Computed values

## tetragonal LaRhAl6 (space group P4/mmm, No. 123)
DFT (r2SCAN) results
formation energy: -0.59 eV/atom

## KCePdSe3 (space group P21/m)
r²SCAN+rVV10 results
formation energy: -1.38 eV/atom

## monoclinic Li2AgCuF6 (space group P21/c, No. 14)
r²SCAN+U results
formation energy: -2.21 eV/atom

## Cu8GeS6 (space group Pmn21)
DFT (r2SCAN) results
formation energy: -0.25 eV/atom
observed: formation enthalpy = -433.2 kJ/mol (EMF with Cu4RbCl3I2 solid electrolyte)

## trigonal La2Pd4AlSn (space group P-3m1, No. 164)
DFT (r2SCAN) results
formation energy: -0.87 eV/atom

## monoclinic KBaMnCl5 (space group C2/c, No. 15)
r²SCAN+U+rVV10 results
formation energy: -2.18 eV/atom

## Sc5Ga3Al (space group P63/mcm)
DFT (r2SCAN) results
formation energy: -0.57 eV/atom

## 12R-lead(II) iodide
r²SCAN+rVV10 results
formation energy: -0.73 eV/atom
observed: PbI2 (hexagonal, P-3m1): formation enthalpy = -175.3 kJ/mol (298 K)

## monoclinic Pd2AgGa8 (space group C2/m, No. 12)
DFT (r2SCAN) results
formation energy: -0.17 eV/atom

## tetragonal Rh2Pt9Au (space group P4/mmm, No. 123)
DFT (r2SCAN) results
formation energy: 0.01 eV/atom

## cubic Cs2TlSbCl6 (space group Fm-3m, No. 225)
r²SCAN+rVV10 results
formation energy: -1.64 eV/atom

## ScPd5 (space group P-62m)
DFT (r2SCAN) results
formation energy: -0.59 eV/atom